Simulation summary

| compound | symmetry | system | theory | remark | result | observed |
|---|---|---|---|---|---|---|
| orthorhombic copper tin antimonide (Cu₁₂Sn₃Sb) | Pmm2 | -0.75% biaxial strain in the (001) plane | DFT (r2SCAN) | - | longest Cu–neighbour distance in the first coordination sphere 3.092 Å; εzz (z normal to the (001) plane) 1.083 % | - |
| tetragonal lanthanum copper zirconium oxide (LaCuZr₂O₆) | P4/mmm | - | DFT-PBE | doubtful | hole conductivity effective mass (directional harmonic mean) 3.268 m_0 | - |
| trigonal yttrium scandium aluminum nitride (YScAlN₃) | P3m1 | -2.4% uniaxial strain along [1-100] | GW (G0W0@LDA) | - | theoretical smallest valence-to-conduction band gap at the same k-point 2.324 eV | - |
| tetragonal intermetallic CoCuAl₄ | P4/mmm | on the lattice of IrCuAl4 | TPSS | - | mean density of states in a window of roughly ±0.2 eV centred on EF 0.528 states/eV per atom | - |
| zincblende BN | - | - | r²SCAN+D3(BJ)-ATM | - | volume per atom 5.9 Å^3/atom | volume = 5.91 Å³/atom (diffraction) |
| hexagonal niobium tungsten molybdenum telluride (NbW₂MoTe₈) | P6̄m2 | - | r²SCAN+rVV10 | - | volume per atom 26.1 Å^3/atom | - |
| NbSSe | - | freestanding sheet | DFT-PBE | - | lowest zone-center optical phonon frequency (negative if imaginary) 151.1 1/cm | - |
| tetragonal zirconium titanium nitride (ZrTi₄N₅) | I4/m | - | DFT-PBEsol | - | mean density of states in a window of roughly ±0.2 eV centred on EF 0.407 states/eV per atom | - |